First-principles data

elpasolite AlH₆LiNa₂, +2% [110] uniaxial strain
functional: GW (G0W0@PBE)
theoretical VBM–CBM gap: 4.87 eV

ordered SnSe₁.₂₅S₀.₇₅ in Cm, (010) in-plane biaxial strain of +2%
functional: DFT (r2SCAN)
theoretical VBM–CBM gap: 0.60 eV

beta-sodium acid sulfate
functional: DFT (r2SCAN)
theoretical VBM–CBM gap: 6.54 eV

Co₂HfPt₂ in I4/mmm
functional: DFT-PBEsol
theoretical VBM–CBM gap: 0.00 eV

ordered GaTe₀.₅Se₀.₅ in P-6m2, P-6m2-type order, 30% pairs of dissimilar atoms
functional: HSE06@PBE
theoretical VBM–CBM gap: 0.75 eV
experiment: GaTe0.5Se0.5 (alloy, monoclinic, C2/m): band gap = 1.8 eV (nanostructure, photoluminescence)

F₆LiNa₅ in C2/m, -0.5% [100] uniaxial strain
functional: DFT-PBEsol
theoretical VBM–CBM gap: 6.36 eV

GeMg₂O₆Sn in R3, sheared by +1.5% between the [0001] and [11-20] axes
functional: RPBE+D3
theoretical VBM–CBM gap: 3.08 eV

MoS₄Ti in P-6m2
functional: LDA (VWN)
theoretical VBM–CBM gap: 0.00 eV

CdZn5Se3Te3 in P3m1
functional: HSEsol
theoretical VBM–CBM gap: 0.89 eV

tellurium(VI) oxide (TeO₃) in R-3c, (0001) in-plane biaxial strain of -1.5%
functional: HSE06@PBE
theoretical VBM–CBM gap: 2.70 eV
experiment: unstrained TeO3 (VF3-type rhombohedral (phase I, beta-TeO3), R-3c): band gap = 3.25 eV (powder)

zirconium(IV) silicate (ZrSiO₄) in F-43m, (110) in-plane biaxial strain of -1.5%
functional: GW (G0W0@PBEsol)
theoretical VBM–CBM gap: 7.15 eV
experiment: unstrained ZrSiO4 (body-centred tetragonal, I41/amd): band gap = 6.5 eV (approximate)

B₃GaN₂P₂ in Pmm2
functional: vdW-DF-cx
theoretical VBM–CBM gap: 0.39 eV

ClNaSiSr₂ in P4mm
functional: r²SCAN+D3(BJ)
theoretical VBM–CBM gap: 0.00 eV

C15 Co₂Nb, (001)-plane biaxial strain: +2%, cell clamped out of plane
functional: DFT-PBEsol
theoretical VBM–CBM gap: 0.00 eV
experiment: unstrained Co2Nb (MgCu2 type, Fd-3m): band gap = 0 eV (a metal, no gap)

Al₈AsP₃Sb₄ in R3m
functional: PBE0@PBE
theoretical VBM–CBM gap: 1.72 eV

GeO₆SiZr in P2
functional: HSE06@PBE
theoretical VBM–CBM gap: 6.38 eV

Bi₂GeSb₂Te₇ in P-3m1, (0001) in-plane biaxial strain of +1.5%
functional: HSE06@PBE
remark: doubtful: the step to a band edge, which was taken from another method's bands, may not hold here
theoretical VBM–CBM gap: 0.34 eV

Al₃Tl₃Zr₂ in P-4m2
functional: DFT (LDA)
theoretical VBM–CBM gap: 0.00 eV

Ba₂NbO₆Ru in P4/mmm
functional: hybrid DFT (HSE06)
theoretical VBM–CBM gap: 0.00 eV

O₄TiW in Pmn2₁, under 6 GPa pressure
functional: vdW-DF-cx
theoretical VBM–CBM gap: 0.00 eV

lead(II) zirconate (PbZrO₃) in P4mm
functional: HSE06@PBE
theoretical VBM–CBM gap: 3.20 eV

AlAsGaN in Pmm2, -3% [001] uniaxial strain
functional: DFT-PBEsol
theoretical VBM–CBM gap: 0.00 eV

HfO₈Si₂Ti in Pm, (001) in-plane biaxial strain of -1%
functional: DFT-PBE
theoretical VBM–CBM gap: 1.76 eV

ordered Hg₀.₅Zn₀.₅Te in R3m, (11-20) in-plane biaxial strain of +3.6%
functional: LDA (VWN)
theoretical VBM–CBM gap: 0.00 eV